With MACE-MPA-0 (machine-learned potential), we obtain for Zn2Ni3La (space group #63) a Voigt–Reuss–Hill shear modulus of 33.47 GPa, a Hill-averaged Young's modulus of 87.73 GPa, a Poisson's ratio ν_H in the Hill approximation of 0.311, a longitudinal sound speed in the polycrystalline material of 4.056 km s⁻¹, a polycrystalline transverse sound velocity of 2.126 km s⁻¹ and a Debye temperature (elastic) of 277.2 K.
Calculations on the (001) surface of PtSbSe (space group P213) (9.5 Å film) with MACE-MPA-0 (machine-learned potential) yield a surface energy σ of 0.44 J m⁻².
With PBEsol, we obtain for Cu2Li3O4 (space group #12) a volume of 9.7 Å³/atom. Experiment gives it a volume of 9.74 Å³/atom (diffraction).
With HSE06, we obtain for the point defect Zn_Hg (next to 4 Te) in Hg4STe3 (space group #115) (1/16 substitution) a theoretical energy gap between occupied and unoccupied states of 0.195 eV.
Calculations on WOBr2I2 (space group C2/m) with HSE06 yield a DOS within ~0.4 eV of E_F of 0.084 states/eV per atom.
With PBEsol, we obtain for Ru2GeSi (space group Fm-3m) (remark: without LO-TO splitting) a maximum zone-center phonon frequency (no LO-TO splitting) of 276 cm^-1.
Calculations on the (100) surface plane of SnAg2BeS4 (space group #82) (slab thickness = 11.3 Å) with HISS yield a theoretical E_g^dir of 2.924 eV.
Calculations on a film, in (10-10) orientation, of CuPt2SrSi2 (thickness t ≈ 11 Å (ordered-cell indices), Co substitution at the outermost Pt sites) with HSE06 (remark: doubtful) yield a spin polarization P close to the Fermi level of 3.25 %.
Calculations on HgCd3As8 (space group #21) with r2SCAN+D4 (remark: doubtful: it includes the strain energy of another functional's geometry) yield an excess enthalpy over a mechanical mixture of I4122 CdAs2 and I4122 HgAs2 of 3.197 meV per atom.
With HSE06, we obtain for the (010) surface plane of CrNb5 (space group #65) (slab thickness = 13.4 Å) an E_vac − E_F of 4.64 eV.
Calculations on Cu6Se3SCl4 (space group #146) with v2-sregTM yield a DOS within ~0.4 eV of E_F of 0.856 states/eV per atom.
With PBEsol, we obtain for Al4ScLa (space group #216) a DOS within ~0.4 eV of E_F of 0.612 states/eV per atom, a Voigt–Reuss–Hill shear modulus of 44.04 GPa, a Hill-averaged Young's modulus of 111.3 GPa, a C11 of 141.4 GPa, a C12 of 46.76 GPa and a C44 of 41.97 GPa.
Calculations on a sheet of SnTeS4 (space group Pmn21) (2 layers) with r2SCAN+D3(BJ) yield a cleavage energy E_cl of 0.30 J m⁻².
Calculations on the (0001) surface plane of PtIr2 (space group #164) (slab thickness = 13.4 Å) with r2SCAN+SOC yield a surface energy σ of 2.68 J m⁻².
Calculations on Ti substituting for V in VMoPtNi (space group Pmmm) (1 in 8) with r2SCAN yield a substitution energy E_sub of -0.60 eV.
Calculations on Pd4RhSc5 (space group #123) with r2SCAN yield an a of 3.293 angstrom, a unit-cell parameter c of 16.22 angstrom, a ρ_calc of 7.112 g cm⁻³, an average nearest-neighbor distance of 2.834 angstrom and a shortest nearest-neighbor distance of 2.815 angstrom.
With r2SCAN+D3(BJ), we obtain for the neutral point defect Te_Se (site 2 of 2) in a sheet of ReSeTe (36-atom simulation cell) (remark: doubtful) an ionization potential (IP) of 5.04 eV.
With PBEsol, we obtain for the (001) surface of YSc2Te4 (space group C2/m) (6.4 Å film) a theoretical VBM–CBM gap of 0.00 eV.
With HSE06, we obtain for Bi substituting for Sn (site 2 of 2) in CaSn4Se5 (space group Immm) (1 in 12) (remark: doubtful: the k-points may have missed a band edge, or a crossing of bands) a theoretical max. energy gap near E_F of 0.472 eV.
Calculations on the (001) surface of YIrGa (space group Pnma) (11.5 Å film) with SCAN+rVV10 yield an E_vac − E_F of 3.12 eV.
With HSE06, we obtain for the (010) surface plane of Ga2PtCa (space group #63) (slab thickness = 15.1 Å) (remark: doubtful: it includes the strain energy of another functional's geometry) a surface energy σ of 0.89 J m⁻².
With r2SCAN, we obtain for InAg2Au3 (space group #10) a DOS within ~0.4 eV of E_F of 0.280 states/eV per atom.
With HISS, we obtain for a film, in (10-11) orientation, of SiO2 (~14 Å thick, outermost O replaced by S) a theoretical VBM–CBM gap of 2.89 eV.
Calculations on the (11-20) surface of ScAuIn (space group P63/mmc) (9.5 Å film) with r2SCAN+SOC yield a DOS within ~0.2 eV of E_F of 0.685 states/eV per atom.
Calculations on Sn4SeS3 (space group #8) with r2SCAN+rVV10 yield a volume of 25.0 Å³/atom.
Calculations on In substituting for Si in Sc3SiC (space group Pm-3m) (25% In) with r2SCAN yield a DOS within ~0.4 eV of E_F of 0.355 states/eV per atom.
Calculations on the point defect C_O in ZnLa2O2 (space group #139) (1/10 substitution) with r2SCAN+D3(BJ)-ATM yield a DOS within ~0.4 eV of E_F of 0.323 states/eV per atom.
With r2SCAN+SOC, we obtain for the point defect Te_I in NaICl2 (space group #166) (1/7 substitution) a net magnetic moment of the simulation cell (spin only) of 1.015 Bohr magnetons, a maximum local spin moment of 0.458 Bohr magnetons and a magnitude of the largest atomic orbital magnetic moment of 0.389 Bohr magnetons.
With HSE06, we obtain for the neutral point defect H_i in CuRh4Sr2Sb3 (space group #115) (30-atom cell, chemical potentials of the pure elements) (remark: doubtful: it includes the strain energy of another functional's geometry) a ΔE_f of -0.17 eV.
Calculations on the point defect Ga_Sn in SnSr2O4 (space group #64) (1/4 substitution) with r2SCAN yield a net magnetic moment of the simulation cell (spin only) of 1 Bohr magnetons and a maximum local spin moment of 0.221 Bohr magnetons.
With r2SCAN+D3(BJ), we obtain for a neutral Se-on-S antisite (site 2 of 3) in Zn7S6Se (space group Imm2) (28-atom cell, from the pure elements) a ΔE_f of 0.46 eV.
Calculations on NbAgS3 (space group #63) with PET-OMAD-S (machine-learned potential) yield a bulk elastic modulus of 92 GPa.